Calculated properties

compound & symmetry & system & functional & volume [Å³/atom] & lab value \\
\hline
CaZn2PSb & Pmmm & - & PBEsol & 22.2 & - \\
Ti$_3$SrBa$_2$O$_9$ & P4/mmm & +1% uniaxial strain along [001] & rigid-ion Morse (force field) & 12.6 & - \\
SnSi2 & Cm & - & PET-OMat-S (machine-learned potential) & 25.1 & - \\
CuLiAgS$_2$ & I$\bar{4}$m2 & - & SevenNet-0 (machine-learned potential) & 16.5 & - \\
PbCdSSe & R3m & +1% biaxial strain in the (10-10) plane & PET-OMAD-S (machine-learned potential) & 24.1 & - \\
Sn3SiGe4 & Cm & -1% biaxial strain in the (001) plane & WC & 26.9 & - \\
Al$_2$InPAs$_2$ & I$\bar{4}$m2 & at 2 GPa & PW91 & 23.6 & - \\
Ga2SbAs & F-43m & - & PET-MAD-S 1.6 (machine-learned potential) & 25.9 & - \\
thallium hexafluoroarsenate & R$\bar{3}$ & - & LDA & 13.4 & - \\
NbMoN2 & P-3m1 & at 10 GPa & r2SCAN & 10.2 & - \\
Sn$_3$InAu & Cc & +0.5% biaxial strain in the (100) plane & PET-MAD-S 1.6 (machine-learned potential) & 25.3 & - \\
β-silicon nitride & - & started as P63/m & PET-OMAD-S (machine-learned potential) & 10.5 & volume = 10.39 Å³/atom (200 K, diffraction) \\
Al$_3$B$_5$As$_8$ & Pm & - & rev-vdW-DF2 & 17.1 & - \\
fcc copper & - & - & PBEsol & 11.3 & volume = 11.60 Å³/atom (diffraction) \\
Ta$_8$CN$_7$ & Pm & +1.5% uniaxial strain along [100] & PBEsol & 12.9 & - \\
TiSiO4 & F-43m & - & AM05 & 20.7 & - \\
MoP2 & C2/m & -2% uniaxial strain along [010] & PBEsol & 14.1 & - \\
Zr2FeBiTe2 & P-4m2 & - & MACE-MPA-0 (machine-learned potential) & 23.0 & - \\
ReMoTe$_4$ & P$\bar{6}$m2 & - & rev-vdW-DF2 & 25.5 & - \\
FeCo & Imma & +1.6% biaxial strain in the (001) plane & EAM (force field) & 11.6 & unstrained FeCo (Pm-3m): volume = 11.66 Å³/atom (diffraction) \\
B2 MoW & Pm$\bar{3}$m & - & MS2 & 15.5 & - \\
RuAg & Cmmm & - & PET-OMat-S (machine-learned potential) & 15.9 & - \\
SnHfS$_4$ & Imma & - & MACE-MPA-0 (machine-learned potential) & 23.9 & - \\
RuTiW$_2$O$_8$ & Pm & - & PET-OMAD-S (machine-learned potential) & 10.8 & - \\